{"formula": "PbSnIn2Au8Sb4", "sg": "Cmmm, no. 65", "case": "[100], [010] shear strain component = +4.5%", "xc": "MACE-MPA-0 (machine-learned potential)", "energy relative to the unstrained structure [meV atom⁻¹]": 0.312, "tangential stress [GPa]": 0.093}
{"formula": "Ga3Ru7", "sg": "C2/m, no. 12", "case": "in the unit cell of Fe7Ga3", "xc": "r2SCAN", "D(E) averaged from about 0.2 eV below to about 0.2 eV above E_F [states/eV per atom]": 0.993}
{"formula": "Co3Ni3RuTi", "sg": "Amm2, no. 38", "xc": "MACE-MPA-0 (machine-learned potential)", "lowest q = 0 optical phonon frequency ν_opt (minus sign if imaginary) [1/cm]": -129.0}
{"formula": "SiO2", "sg": "P6222", "xc": "SevenNet-0 (machine-learned potential)", "E_f [eV atom⁻¹]": -2.8, "experimental value": "SiO2 (P3221): formation enthalpy = -910.6 kJ/mol (298.15 K, CODATA key value)"}